DFT results

Crystal  Symmetry  Case  Functional  Remark  Maximum zone-center phonon frequency (no LO-TO splitting) [cm-1]  experimental value
ordered Mg0.2Zn0.8Te  No. 119  -  DFT (PBEsol)  without LO-TO splitting  294  -
15R-carborundum  -  +1.6% biaxial strain parallel to (11-20)  Tersoff (force field)  without LO-TO splitting  979  unstrained SiC (15R, R3m): highest zone-centre phonon = 965 cm⁻¹ (Raman)
SrSiO3  Pm-3m  -  rigid-ion Morse (force field)  without LO-TO splitting  778  -
Sc2AsPSe8  No. 1  using the Au2AsPSe8 cell parameters  PET-MAD-S 1.6+D3(BJ) (machine-learned potential)  without LO-TO splitting  443  -
HgMnPd  No. 129  -  DFT (PBEsol)  not the ground state; without LO-TO splitting  274  -
Mo3Ir2Cu3  No. 38  -  PET-MAD-S 1.6 (machine-learned potential)  without LO-TO splitting  228  -
Cd3Zn2Se4Te  No. 8  P = 4 GPa  DFT (PBEsol)  without LO-TO splitting  242  -
ordered ZrS0.5Se1.5  No. 164  -  BEEF-vdW  without LO-TO splitting  298  -
AgSbSe3  No. 63  -  PET-OMat-S (machine-learned potential)  without LO-TO splitting  225  -
chromium disilicide  No. 70  +3% biaxial strain parallel to (001)  r2SCAN meta-GGA  without LO-TO splitting  510  unstrained CrSi2 (P6422): highest zone-centre phonon = 456 cm⁻¹ (single crystal, 295 K, circularly polarised Raman)
MgYAu2Hg2  No. 164  using the MgYAu2Zn2 cell parameters  HSE12s  without LO-TO splitting  238  -
ordered VSe1.5Te0.5  No. 187  -  r2SCAN+D3(BJ)  without LO-TO splitting  346  -